DFT results

C₃H₁₀Cl₂N₂O₄ (space group P-1) was studied in r²SCAN+D3(BJ), where its computed direct gap E_g,dir equals 6.113 eV. Sr2SnPbO6 (space group C2/m) was studied in MACE-MPA-0 (machine-learned potential), where its lowest q = 0 optical phonon frequency ν_opt (minus sign if imaginary) equals 66.82 cm-1. Within SevenNet-0 (machine-learned potential), D019 MoCo3 (space group P63/mmc) is found to have a cell volume per atom of 11.6 A^3/atom. When MoCo3 (P63/mmc) is measured, the volume is 11.69 Å³/atom (diffraction). GdSH (space group P4/nmm) was studied in DFT-PBEsol, where its net magnetization equals 2.34 μB per atom.